1. Co2Si2Ge (space group P-3m1): LDA cell volume per atom 12.1 A^3/atom
2. Co2NiGa3 (space group P4/mmm): SevenNet-0 (machine-learned potential) (remark: doubtful: it relaxed to a cell whose proportions differ from the given one's by over 8%) cell volume per atom 12.1 A^3/atom
3. Nb2WTiSi4 (space group Pmm2): r2SCAN cell volume per atom 15.4 A^3/atom
4. Sr6Ir3ZnCd2 (space group Cm): PBEsol cell volume per atom 33.4 A^3/atom
5. ZnAl2GeN4 (space group Pm): r2SCAN cell volume per atom 10.9 A^3/atom
6. Ta2AuSi (space group P4/mmm): HSE06 cell volume per atom 16.1 A^3/atom
7. ordered Mg0.5Zn0.5O (space group I-42d): r2SCAN cell volume per atom 11.8 A^3/atom
8. Zr2As (space group I4/mmm), under 16 GPa pressure: HSE06 cell volume per atom 17.7 A^3/atom
9. Zr3CN2 (space group Cm): SOGGA11 cell volume per atom 12.5 A^3/atom
10. vanadium diboride (VB2) (space group R-3m): SevenNet-0 (machine-learned potential) cell volume per atom 8.5 A^3/atom [measured: VB2 (P6/mmm): volume = 7.93 Å³/atom (295 K, diffraction)]
11. ordered Mg0.5Cd0.5S0.5Se0.5 (space group P3m1), +2% (0001) biaxial strain: PBEsol cell volume per atom 25.9 A^3/atom
12. AlP (space group P42/mnm), -1.5% biaxial strain in the (100) plane: r2SCAN cell volume per atom 21.2 A^3/atom